Simulation summary

orthorhombic ZrGeTe4 [Cmc21, no. 36]
functional: r²SCAN
atomic volume: 31.4 Å³/atom
experiment: volume = 29.04 Å³/atom (150 K, diffraction)

lorándite TlAsS2
functional: OFR2
atomic volume: 25.6 Å³/atom
experiment: volume = 25.73 Å³/atom (diffraction)

A15 Mo3Ga
functional: PBE
atomic volume: 15.3 Å³/atom
experiment: volume = 15.05 Å³/atom (2 K, diffraction)

tetragonal ErAu2 [I4/mmm, no. 139]
functional: rev-vdW-DF2
atomic volume: 20.2 Å³/atom
experiment: volume = 19.94 Å³/atom (diffraction)

columbite-type calcium metaniobate
functional: HSEsol
atomic volume: 12.2 Å³/atom
experiment: volume = 12.41 Å³/atom (diffraction)

pyrochlore lanthanum hafnium oxide
functional: vdW-DF3-opt2
atomic volume: 14.2 Å³/atom

galena (PbS) [Fm-3m]
functional: OFR2
atomic volume: 25.8 Å³/atom
experiment: volume = 26.06 Å³/atom (250 K, diffraction)

Ni2HfGa [Fm-3m]
functional: HSE06
atomic volume: 13.8 Å³/atom
experiment: volume = 13.81 Å³/atom (diffraction)

trigonal platinum diselenide (PtSe2) [P-3m1, no. 164]
functional: vdW-DF-cx
atomic volume: 20.0 Å³/atom
experiment: volume = 20.18 Å³/atom (diffraction)

rock salt calcium selenide
functional: vdW-DF2
atomic volume: 27.7 Å³/atom

FeSi-type manganese monosilicide
functional: HSE06+D3
atomic volume: 12.3 Å³/atom
experiment: volume = 11.82 Å³/atom (diffraction)

cubic nickel diselenide
functional: r²SCAN+D3
atomic volume: 17.8 Å³/atom
experiment: volume = 17.67 Å³/atom (diffraction)